[PBEsol] cubic MgZrIrCo [F-43m, no. 216]: mean atomic volume = 15.2 Å3/atom
[PBEsol] rhombohedral CsAuF6 [R-3, no. 148] (remark: doubtful): harmonic mean of the directional hole effective masses = 6.266 m_e
[r²SCAN] Sc3CoGa3Ge2 [P-62m], +0.75% uniaxial strain along [1-100]: mean atomic volume = 16.7 Å3/atom
[r²SCAN] monoclinic Rb2LaBiS4 [P2/m, no. 10], 1 GPa: mean atomic volume = 29.2 Å3/atom
[RPA@PBEsol] MnCo3Pd [Imm2] (remark: doubtful: it includes the strain energy of another functional's geometry): formation energy per atom = 0.11 eV/atom
[AK13] monoclinic ordered NaAlSe0.5S1.5 [C2, no. 5]: computed direct gap E_g,dir = 5.620 eV
[MACE-MPA-0 (machine-learned potential)] monoclinic ordered Rb2Cd0.5Zn0.5Sn [C2/m, no. 12]: min. optical phonon freq. at Γ (imag. as negative) = 37.05 cm-1
[PBEsol] monoclinic Pt2VTeSe5 [Cm, no. 8] (remark: without LO-TO splitting): maximum zone-center phonon frequency (no LO-TO splitting) = 339 cm-1
[SOGGA] MgPt4Zn3 [I4/mmm]: mean atomic volume = 14.1 Å3/atom
[LDA] trigonal SnW2S8 [P-3m1, no. 164]: DOS near E_F (about ±0.4 eV) = 0.509 states/eV per atom
[PET-OMat-S (machine-learned potential)] trigonal Ni3Ag6Sn2Bi [P3m1, no. 156]: formation energy per atom = 0.07 eV/atom
[TASK] trigonal NiPt3O8 [P-3m1, no. 164], biaxially strained by +1.5% in the (0001) plane: harmonic mean of the directional hole effective masses = 2.487 m_e
[HSE06+D3(BJ)] C16H6S6 [C2/c], at 3 GPa: mean atomic volume = 10.9 Å3/atom; vs measured: C16H6S6 (C2/c) at ambient pressure: volume = 12.73 Å³/atom (160 K, diffraction)
[MACE-MPA-0 (machine-learned potential)] L12 Fe3Ga [Pm-3m], +0.75% uniaxial strain along [111]: mean atomic volume = 12.3 Å3/atom; vs measured: unstrained Fe3Ga (Pm-3m): volume = 12.45 Å³/atom (diffraction)
[MEAM (force field)] Ni7Al [Fm-3m]: mean atomic volume = 11.3 Å3/atom
[revTPSS] orthorhombic ordered Mg0.4Zn0.6O [Imm2, no. 44], biaxially strained by -3% in the (001) plane: computed direct gap E_g,dir = 1.513 eV; vs measured: Mg0.4Zn0.6O (alloy, wurtzite, P63mc): optical gap = 4.35 eV (film, 298 K, direct-gap plot, excitonic edge, barrier layer, optical transmittance)